Computed values

DFT (PBEsol) predicts that LaSb2FeO6 (R3, No. 146) has an a of 5.955 angstrom, a cell length c of 14.25 angstrom, a mass density of 6.079 g/cm3, an average nearest-neighbor distance of 2.054 angstrom, a minimum first-shell distance around O of 2.009 angstrom and a largest O–ligand distance in the first coordination shell of 2.274 angstrom. DFT (PBE) predicts that CoPbH3 (Cmcm) (at 4 GPa) has a density of states within about 0.2 eV of the Fermi energy of 0.412 states/eV per atom. DFT (PBE) predicts that HfTi2V2N5 (R3m) (-1.6% biaxial strain in the (0001) plane) has a strain component in the direction normal to (0001) of 1.316 %. DFT (PBE) predicts that rhombohedral KNbO3 (R3m, No. 160) (+1% biaxial strain in the (0001) plane) (remark: doubtful) has a me* of 1.25 m₀. DFT (PBEsol) gives the barium lanthanum titanium oxide BaLaTi2O6 (Fm-3m, No. 225) (on the lattice of BaLaFe2O6) a density of states within about 0.2 eV of the Fermi energy of 0.216 states/eV per atom. DFT (PBEsol) gives Hf3TiO8 (Pmm2) (on the lattice of Hf3ZrO8) an average nearest-neighbor distance of 2.002 angstrom and a mean bond length between the Ti site and its 4 nearest neighbours of 1.953 angstrom. DFT (PBEsol) predicts that PbHf2SiO8 (P3m1) (at 8 GPa) has an a of 5.821 angstrom, a cell length c of 10.08 angstrom, a mass density of 4.044 g/cm3, an average nearest-neighbor distance of 1.756 angstrom and a mean bond length between the Pb site and its 4 nearest neighbours of 1.950 angstrom. rigid-ion Morse (force field) gives Zn2SnGeO6 (R3, No. 146) (at 4 GPa) a cell volume per atom of 10.2 Å³/atom. GFN1-xTB (tight binding) gives ZrGeSi4N8 (I-4, No. 82) a calculated smallest direct gap of 2.094 eV. PW91 gives the cesium potassium fluoride CsKF2 (R-3m, No. 166) (on the lattice of CsAgF2) a calculated bandgap energy of 6.19 eV. DFT (PBEsol) predicts that the cesium tantalum niobium oxide Cs2TaNbO6 (P4/mmm, No. 123) (remark: without LO-TO splitting) has a maximum zone-center phonon frequency (no LO-TO splitting) of 667 cm^-1. DFT (PBEsol) predicts that the indium aluminum nitride InAlN2 (P3m1, No. 156) has a minimum optical phonon frequency ω_min at the Γ point (imaginary modes negative) of 66.38 cm^-1. PW91 predicts that the copper indium gallium oxide Cu2InGaO4 (P-3m1, No. 164) (at 9 GPa) (remark: doubtful) has a hole effective mass (harmonic mean over directions) of 2.961 m₀. DFT (PBEsol) gives Y2NiSiS6 (P4/mmm, No. 123) a mass density of 4.235 g/cm3, an average nearest-neighbor distance of 2.386 angstrom, an a of 4.457 angstrom, a cell length c of 9.019 angstrom and a mean bond length between the Y site and its 12 nearest neighbours of 3.171 angstrom. DFT (PBEsol) gives the lutetium gallium aluminum oxide Lu2GaAlO6 (R3, No. 146) an εs of 14.8. DFT (PBE) gives the ruthenium aluminum boride RuAl2B6 (R-3m, No. 166) (R-3m order with 42% unlike pairs) a formation enthalpy of -0.02 eV atom⁻¹. DFT (PBE) gives Si4GeC3 (P-43m, No. 215) (+2% biaxial strain in the (001) plane) (remark: doubtful) a density of states within about 0.2 eV of the Fermi energy of 0.114 states/eV per atom. DFT (r2SCAN) gives Hg2SSe (P3m1, No. 156) a minimum optical phonon frequency ω_min at the Γ point (imaginary modes negative) of 19.16 cm^-1. DFT (r2SCAN) gives Au3Ag2In2Sn3 intermetallic (Pm, No. 6) (at 6 GPa) a largest Sn–ligand distance in the first coordination shell of 3.680 angstrom and a ΔV/V0 of -6.996 %. DFT (PBE) gives Si4Ge3C (P-43m, No. 215) (-1.5% biaxial strain in the (001) plane) a DOS at the Fermi level of 0.038 states/eV per atom. PBEsol+U gives the hafnium zirconium vanadium oxide Hf2ZrVO8 (Cmmm, No. 65) (-1.2% biaxial strain in the (001) plane) a magnetic moment per atom of 0.08 μB/atom. PET-MAD-S 1.6 (machine-learned potential) gives alpha-GeTe (remark: without LO-TO splitting) a maximum zone-center phonon frequency (no LO-TO splitting) of 147 cm^-1. When it is measured, the highest zone-centre phonon is 127 cm⁻¹ (rhombohedral ferroelectric, Raman scattering). MACE-MPA-0 (machine-learned potential) gives the nickel magnesium germanide Ni2MgGe (Fm-3m, No. 225) a cell volume per atom of 13.0 Å³/atom. HSE06@PBE gives the gallium aluminum nitride GaAl2N3 (Cm, No. 8) (+1% uniaxial strain along [100]) a calculated bandgap energy of 4.39 eV. Measurements on GaAl2N3 (alloy, P63mc) find a band gap of 4.87 eV (film, optical transmittance and reflectance).